DFT results

Task: estimate the DFT-LDA result for Cd3PbS3Se [P3m1].
Answer: directional harmonic mean hole mass ⟨1/mh*⟩⁻¹ 0.395 m_e

Task: estimate the MEAM (force field) result for dhcp Pd [P63/mmc] (+2% biaxial strain in the (0001) plane) (remark: without LO-TO splitting).
Answer: highest phonon wavenumber at q = 0 (without LO–TO splitting) 199 cm-1

Task: estimate the GGA-PBEsol result for HfTa2C3 (hafnium tantalum carbide) [P2/m].
Answer: ΔEf -0.8 eV/atom

Task: estimate the GGA-PBEsol result for ordered Ge0.625Si0.375 [R3m] (ε = +2.25% along [0001], all other strain components zero).
Answer: theoretical band gap Eg 0.3 eV

Q: What does PBE+D3(BJ) give for AlB7As8 [Imm2]?
A: The density is 3.911 g/cc, the ⟨dNN⟩ is 1.983 Å, the lattice parameter a is 3.448 Å, the lattice constant b is 28.53 Å, the lattice parameter c is 6.061 Å and the average distance from the As site to the atoms in its nearest-neighbour shell is 1.987 Å.

Q: What does r²SCAN give for octalithium plumbate [R-3] (at 2.5 GPa)?
A: The conduction-band effective mass is 0.79 m_e.

Task: estimate the rigid-ion Morse (force field) result for MgZnAl4O8 (magnesium zinc aluminum oxide) [Cm] (biaxially strained by +1.5% in the (001) plane, cell otherwise fixed).
Answer: energy relative to the unstrained structure 5.877 meV/atom and mean in-plane stress σ∥ (positive = tensile) 6.306 GPa

Q: What does GGA-PBEsol give for zinc-blende ZnS (sheared by +1.5% between the [110] and [001] axes) (remark: without LO-TO splitting)?
A: The highest phonon wavenumber at q = 0 (without LO–TO splitting) is 282 cm-1.
As measured, unstrained ZnS (F-43m) has a highest zone-centre phonon of 277.5 cm⁻¹ (16 K, Raman scattering).